Simulation summary

PBEsol run on ordered Sn0.5Si0.5O2 [Pmn21] finished: low-frequency dielectric constant = 13
r2SCAN run on NbCd3, thin (111)-oriented layer, roughly 12 Å in thickness, outermost Cd sites occupied by Pb finished: work function φ = 3.9 eV
HSE06 run on ordered SnSe0.75S1.25 [Cm] finished: theoretical direct band gap = 1.791 eV [observed: SnSe0.75S1.25 (alloy, P-3m1): optical gap 1.71 eV (300 K, piezoreflectance)]
rev-vdW-DF2 run on CdI2-type FeBr2 [P-3m1], sheet, 3 layers finished: mean nearest-neighbor separation = 2.602 Å, z_max − z_min of the atomic positions = 15.49 Å, average interlayer spacing = 6.237 Å
PBEsol run on (0001) hexagonal TaSi2 surface, 6.6 Å slab finished: mean density of states in a window of roughly ±0.2 eV centred on EF = 0.841 states/eV per atom
PBE+D3(BJ) run on MgZn2Si3N6 [Cm] (remark: doubtful) finished: orientationally averaged electronic relative permittivity εr,∞ = 5.462
PBEsol run on PtNi3 [Cmmm] finished: a-axis length = 5.088 Å, b-axis length = 7.088 Å, c = 2.608 Å
PBEsol run on NbRh, thin (110)-oriented layer, roughly 8 Å in thickness, outermost Rh sites occupied by Cu finished: mean density of states in a window of roughly ±0.2 eV centred on EF = 1.096 states/eV per atom